First-principles data

La2Pt4AlGe3 [No. 115], Y at the La position (Y_La), 1 in 8 / r²SCAN+SOC / mean density of states in a window of roughly ±0.4 eV centred on EF: 0.507 states/eV per atom
Ca3Co4Ga2 [No. 12] / GGA-PBEsol / magnetic moment per atom: 0.39 μ_B/atom
Li3PSe4 [No. 31] / BLYP / V/N: 25.1 A^3/atom
ZrPd3Ge2 [No. 26], Na at the Zr position (Na_Zr), 1 in 4 / r2SCAN meta-GGA / substitution energy E_sub: 1.51 eV
Be3ZnO4(100) surface [No. 121], 8.0 Å film / r2SCAN meta-GGA / calculated minimum direct band gap: 0.928 eV
Ba4PtPd2 [No. 122], neutral Pd vacancy (V_Pd), 28-atom cell / HSE06 hybrid DFT / mean density of states in a window of roughly ±0.4 eV centred on EF: 0.483 states/eV per atom
ordered AlP0.2As0.2Sb0.6 [No. 160] / mTASK / hole effective mass (harmonic mean over directions): 0.281 m_0
Ag4In5(100) surface [No. 12], 10.0 Å film / HISS / calculated bandgap: 0.00 eV
HPbOI [C2/m] / rVV10 / V/N: 22.2 A^3/atom; vs measured: HPbOI (Pnma): volume = 21.56 Å³/atom (diffraction)
C15 ThOs2, Pt at the Os position (Pt_Os), 1 in 16 / r²SCAN+rVV10 / mean density of states in a window of roughly ±0.4 eV centred on EF: 0.896 states/eV per atom
TaTi5In2 [No. 139] / PET-OMAD-S (machine-learned potential) / V/N: 17.7 A^3/atom
Ti5Co6Cu [No. 12], neutral Co vacancy (V_Co) (14-fold site), 24-atom cell / r2SCAN meta-GGA / mean outward displacement of first-shell atoms from the defect site: -0.009 Å / displacement d_max of the most displaced host atom: 0.184 Å